Simulation summary

monoclinic RbTaSI2Cl2 in C2 was studied in DFT-r2SCAN, where its mean clamped-ion dielectric constant equals 3.772 and its directionally averaged long-wavelength refractive index equals 1.942.

wurtzite cadmium sulphide (+4.5% (0001) biaxial strain) was studied in DFT-PBEsol, where its volume equals 25.8 Å³ per atom. As measured, unstrained CdS (P63mc) has a volume of 25.12 Å³/atom (diffraction).

tetragonal Rb2NaNbO4 in I-42m was studied in SevenNet-l3i5+D3(BJ) (machine-learned potential), where its volume equals 21.0 Å³ per atom.

Within DFT-r2SCAN, monoclinic BaSr3Zn2As2Sb2 in Pm is found to have a ΔH_f of -1.06 eV atom⁻¹.